Simulation summary

cadmium tin phosphide in R3m
functional: PET-MAD-S 1.6 (machine-learned potential)
volume: 25.8 Å³/atom

W2MoO9 in P-3m1
functional: r2SCAN meta-GGA
volume: 13.8 Å³/atom

ordered Hf0.5Ti0.5Si0.5Ge0.5O4 in I-4m2
functional: DFT-LDA
volume: 10.4 Å³/atom

zinc telluride in P6_3mc, +1.5% [11-20] uniaxial strain
functional: DFT (PBE)
volume: 30.8 Å³/atom
measured: unstrained ZnTe (F-43m): volume = 28.22 Å³/atom (diffraction)

CuSnO2 in P4mm
functional: rVV10
volume: 16.2 Å³/atom

GeBi2Se2Te2 in I-4m2
functional: PET-OMat-S (machine-learned potential)
volume: 31.6 Å³/atom

lithium metaborate in P2_1/c, -1.5% [001] uniaxial strain
functional: DFT (PBEsol)
volume: 9.1 Å³/atom
measured: unstrained LiBO2 (P21/c): volume = 9.26 Å³/atom (diffraction)

ordered ZnS0.8Se0.2 in R3m, -0.75% [11-20] uniaxial strain
functional: PET-OMAD-S (machine-learned potential)
volume: 19.8 Å³/atom

HfTi2Si3 in Cmmm, external pressure of 12 GPa
functional: r2SCAN meta-GGA
volume: 14.2 Å³/atom

AgFeMn2O6 in R3
functional: DFT (PBEsol)
volume: 10.1 Å³/atom

CuAu-ordered GaSb0.5As0.5, +2.25% isotropic strain within the (100) plane
functional: r2SCAN meta-GGA
volume: 26.6 Å³/atom

Nb2O5 in Cmmm
functional: PET-MAD-S 1.6 (machine-learned potential)
volume: 13.8 Å³/atom
measured: Nb2O5 (C2/c): volume = 11.91 Å³/atom (diffraction)